DFT results

compound, symmetry, system, theory, remark, result, experiment
HfWO5, Pm, +1.2% shear strain between [010] and [001], AM05, -, electron effective mass m* 0.68 m_e, -
ReMoO5, No. 9, -, WC, doubtful: it includes the strain energy of another functional's geometry, ΔEf -1.82 eV atom⁻¹, -
C, Fd-3m, +3.6% biaxial strain in the (001) plane, DFT-PBE, -, strain energy 48.42 meV atom⁻¹; mean in-plane stress (negative in compression) 34.76 GPa, -
zirconium disulfide, No. 137, -, PET-OMat-S (machine-learned potential), -, volume 21.0 A^3/atom, -
AlBNAs, No. 187, -, PBE+D3(BJ), -, electron effective mass m* 0.25 m_e, -
KGeAsCl2, No. 187, at p = 4.5 GPa, LAK, -, density of states N(E) averaged over approximately EF ± 0.2 eV 0.781 states/eV per atom, -
NiSb3, No. 204, (110) plane strained biaxially by -1.5%, DFT-r2SCAN, -, volume 23.8 A^3/atom, -
PtTiSi2, No. 31, -, PET-OMat-S (machine-learned potential), -, Voigt–Reuss–Hill shear modulus 51.54 GPa; polycrystalline Young's modulus (Hill) 138.3 GPa; Hill-averaged Poisson ratio 0.342; isotropic aggregate VP 5.188 km s⁻¹; vt (polycrystal) 2.542 km s⁻¹; θD from the mean sound velocity 340.4 K, -
In2SeS, No. 38, -, r2SCAN+rVV10, doubtful: it includes the strain energy of another functional's geometry, total energy with respect to the Pm-ordered phase 3.107 meV atom⁻¹, -
WMoS3Se, No. 156, -, GFN1-xTB (tight binding), doubtful: it relaxed to a cell whose proportions differ from the given one's by over 8%, reciprocal of the direction-averaged inverse hole effective mass 0.670 m_e, -
Cd4SSe2Te, No. 6, +0.75% [010] uniaxial strain, PET-MAD-S 1.6 (machine-learned potential), -, volume 29.5 A^3/atom, -
GeSiO4, No. 4, (001) plane strained biaxially by -1.6%, revPBE+D3(BJ), -, electron effective mass m* 0.63 m_e, -
HfWO4, No. 4, +3.6% [100] uniaxial strain, DFT-r2SCAN, -, mean transverse normal strain -1.010 %, -
ScSbSeTe2, P21/m, -, DFT (LDA), -, ΔEf -0.82 eV atom⁻¹, -
GaB2N2P, No. 156, -, DFT (LDA), -, ΔEf -0.60 eV atom⁻¹, -
PbVNAs, P3m1, -, DFT-PBE, -, density ρ 7.543 g cm⁻³; mean nearest-neighbor separation 2.262 Å; unit-cell parameter a 3.263 Å; c lattice constant 8.286 Å; mean distance between the vanadium site and the 3 closest atoms 1.905 Å, -
W2SSe3, -, "sheet, +1% uniaxial strain in its plane, at right angles to a shortest lattice vector", HSE06@PBE, doubtful, E_vac − E_CBM 3.25 eV, -
In4PSb3, No. 25, -, PET-MAD-S 1.6 (machine-learned potential), -, volume 32.4 A^3/atom, -
Ag9InSnBi, No. 38, -, DFT-PBEsol, -, density of states N(E) averaged over approximately EF ± 0.4 eV 0.286 states/eV per atom, -
diiridium phosphide, No. 225, -, DFT-PBEsol, without LO-TO splitting, ω_max(Γ) 345 cm⁻¹, -
RuSeTe, Pmn21, -, DFT-PBE, -, calculated electronic band gap 0.43 eV, -
BaTi2HfO6, No. 155, at p = 6 GPa, DFT-PBEsol, -, volume 11.5 A^3/atom, -
ScSb3Se3Te3, No. 8, -, DFT-PBE, doubtful, reciprocal of the direction-averaged inverse hole effective mass 0.710 m_e, -
diamond-cubic germanium, -, -, DFT-HSE06, -, calculated direct band gap 0.315 eV, -
CdZnNb2S7, No. 5, (001) plane strained biaxially by +0.75%, DFT-PBEsol, doubtful, electron effective mass m* 1.21 m_e, -
titanium orthosilicate, No. 164, -, MACE-MPA-0 (machine-learned potential), -, Voigt–Reuss–Hill shear modulus 27.17 GPa; polycrystalline Young's modulus (Hill) 75.32 GPa; elastic stiffness c11 141.2 GPa; elastic stiffness c12 82.81 GPa; elastic stiffness c13 86.22 GPa; elastic stiffness c33 218.9 GPa, -
CrReO6, No. 127, lattice parameters set to CrMoO6 values, DFT-r2SCAN, -, density of states N(E) averaged over approximately EF ± 0.4 eV 0.285 states/eV per atom, -
Cd4Zn2S5Te, No. 156, at p = 2 GPa, PET-OMAD-S (machine-learned potential), without LO-TO splitting, ω_max(Γ) 337 cm⁻¹, -
Cs4CdPb3Br12, No. 229, -, DFT-r2SCAN, doubtful, reciprocal of the direction-averaged inverse hole effective mass 0.306 m_e, -
Nb2CN, No. 166, +1.6% [0001] uniaxial strain, DFT-PBE, -, lowest ω_opt(Γ) (< 0 if imaginary) 155.5 cm⁻¹, -
defect chalcopyrite cadmium indium telluride, No. 82, -, DFT-PBE, -, volume 37.2 A^3/atom, volume = 34.10 Å³/atom (diffraction)
CoNi2Cu2, No. 160, -, DFT (LDA), -, calculated electronic band gap 0.00 eV, -